First-principles data

With r2SCAN, we obtain for EuNiSnGe₂ (space group I4mm) (on the lattice of CaNiSnGe2) a theoretical band gap of 0.00 eV. With r2SCAN, we obtain for Pt₂Al (space group Pnma) (+1% biaxial strain in the (100) plane) an a-axis lattice constant of 5.361 Å, a lattice constant b of 4.117 Å, a unit-cell parameter c of 8.021 Å, a crystallographic density Dx of 15.65 g/cm3, a mean NN distance of 2.548 Å and a shortest bond length from Al to its first coordination sphere of 2.546 Å. With evGW0@r2SCAN, we obtain for ordered In₀.₂Al₀.₈P₀.₂Sb₀.₈ (space group I4̄) (at 0.5 GPa) a theoretical lowest direct band-gap energy E_dir of 2.104 eV. With LDA, we obtain for Ca2GeO4 (space group Ama2) (remark: doubtful: it includes the strain energy of another functional's geometry) an E_form of -2.88 eV atom⁻¹. With LDA+SOC, we obtain for U₂Hf (space group P6/mmm) a B0 of 136 GPa. Calculations on Mn2FePd9 (space group P-3m1) with r2SCAN yield a crystallographic density Dx of 10.60 g/cm3, a mean NN distance of 2.733 Å, an a-axis lattice constant of 5.495 Å, a unit-cell parameter c of 6.732 Å and an average nearest-neighbor distance at the 12-coordinate Pd site of 2.748 Å. Calculations on Sr₄Ga₃Si (space group Pmm2) with PET-MAD-S 1.6 (machine-learned potential) yield a B0 of 35 GPa. With r2SCAN, we obtain for MgCo₂O₃ (space group C2/m) a max. atomic spin moment ms of 2.675 μ_B. With optPBE-vdW, we obtain for Ca₂CoPdZn (space group Imm2) a theoretical band gap of 0.00 eV. Calculations on V₂Ir (space group Fd3̄m) (on the lattice of Cr2Ir) with r2SCAN yield a DOS within ~0.2 eV of EF of 0.426 states/eV per atom. With HSE06+D3(BJ), we obtain for C₁₂H₁₆CdN₂S₈ (space group C2/m) (-1.6% biaxial strain in the (010) plane) a theoretical band gap of 2.36 eV. Calculations on CrNi₄ (space group I4/m) with PBEsol yield a crystallographic density Dx of 9.153 g/cm3, a mean NN distance of 2.432 Å, an a-axis lattice constant of 5.505 Å, a unit-cell parameter c of 3.433 Å and an average nearest-neighbor distance at the 12-coordinate Ni site of 2.452 Å. With PBEsol, we obtain for simple cubic Sn a cell volume per atom of 27.9 Å3/atom. As measured, Sn (I41/amd) has a volume of 27.06 Å³/atom (298 K, diffraction). Calculations on Mn₃Si₂Te₆ (space group P3̄1c) with HSE06 (remark: not the ground state) yield a net magnetic moment μ of 1.36 μB per atom. Calculations on ordered AuAl₀.₅Ga₀.₅O₂ (space group R3̄m) (on the lattice of Ag2AlGaO4) with GAM yield a B0 of 140 GPa. With r2SCAN+rVV10, we obtain for Pd₂Te₃ (space group R3̄m) an a-axis lattice constant of 3.992 Å, a unit-cell parameter c of 25.14 Å, a crystallographic density Dx of 8.554 g/cm3 and a mean NN distance of 2.705 Å. Calculations on zinc-blende CdSe (space group F4̄3m) with HSE06+D3(BJ) yield a theoretical lowest direct band-gap energy E_dir of 1.605 eV and an energy relative to the NiAs-type phase of -85.26 meV per atom. As measured, CdSe (F-43m) has a band gap of 1.7 eV (zincblende, 300 K). Calculations on CdHg₂Se₃ (space group F222) with r2SCAN (remark: doubtful: the k-mesh, or the interpolation on it, may be too coarse) yield an a-axis lattice constant of 2.822 Å, a lattice constant b of 7.928 Å and a unit-cell parameter c of 25.65 Å. With PET-OMat-S (machine-learned potential), we obtain for WTiV₂O₈ (space group Cm) a lowest ω_opt(Γ) (< 0 if imaginary) of 119.3 cm-1. With PBEsol, we obtain for Cr₇Sn (space group Pm3̄) (on the lattice of Cr7Ge) a reflectance (589 nm) of 66.93 %, a refractive index at 589 nm of 3.884, an imaginary part of the refractive index at 589 nm of 4.809, a refractive index at 193 nm of 1.108 and an imaginary part of the refractive index at 193 nm of 2.514. Calculations on KNaCdSnS₄ (space group C2) with PBE0 (remark: doubtful: the cells may differ in a second way, such as a distortion that only some of them made, so their differences needn't come from the stated change) yield a theoretical band gap of 2.90 eV. With HSE06, we obtain for UBi2O6 (space group P-3m1) (+1% biaxial strain in the (0001) plane) an effective mass of electrons of 3.46 m₀. With r2SCAN+D3(BJ), we obtain for cyclohexasulfur (S) an effective mass of electrons of 0.97 m₀. With PBEsol+SOC, we obtain for CoPd (space group R3̄m) a DOS within ~0.2 eV of EF of 1.085 states/eV per atom, a max. atomic spin moment ms of 1.879 μ_B and a largest single-atom μ_orb (magnitude) of 0.101 μ_B. When CoPd (phase not stated) is measured, the ordered moment is 2 μB (for Co, neutron diffraction). Calculations on ordered GaTa₀.₂₅Nb₀.₇₅O₄ (space group C2) (-3.6% uniaxial strain along [001]) with HSE06 yield an a-axis lattice constant of 9.104 Å, a lattice constant b of 11.24 Å, a unit-cell parameter c of 6.485 Å, a crystallographic density Dx of 6.628 g/cm3, a mean NN distance of 1.903 Å and a shortest bond length from Nb to its first coordination sphere of 1.881 Å. With HSE06+BSE, we obtain for CO₂-III an electron–hole binding energy of the lowest direct excitonic state of 4.877 eV and a 589 nm refractive index with excitonic contributions included of 1.493. In the lab, CO2 (solid, Pa-3) shows a refractive index of 1.41 (at 589 nm). With HSE06, we obtain for Pb3Ag2Zn2P4 (space group P-3m1) (remark: doubtful: it includes the strain energy of another functional's geometry) an E_form of 0.01 eV atom⁻¹. With PBEsol, we obtain for VNi₆Si (space group P4/mmm) an E_form of -0.38 eV atom⁻¹. With PET-OMat-S (machine-learned potential), we obtain for SrBaAs (space group I4/mmm) an elastic tensor component C44 of 16.31 GPa, a Poisson's ratio (Hill) of 0.206, a longitudinal wave speed cL in a polycrystal of 3.285 km/s, an aggregate shear-wave velocity VS of 1.999 km/s and an elastic-constant Debye temperature TD of 199.6 K. Calculations on Cr2B (space group I4/mcm) (-1% biaxial strain in the (001) plane) with MS-PBEl yield a DOS within ~0.2 eV of EF of 0.709 states/eV per atom, an E(ε) − E(0) of 3.385 meV per atom and a ⟨σ∥⟩ (tension positive) of -5.853 GPa. With r2SCAN, we obtain for ordered Mg₀.₅Zn₀.₅Na₂SiSe₄ (space group Amm2) (at 3 GPa) an effective mass of electrons of 0.24 m₀. With HSE06, we obtain for YBiO₄ (space group I4₁/amd) (-2.4% biaxial strain in the (001) plane, other dimensions held) a theoretical lowest direct band-gap energy E_dir of 2.513 eV.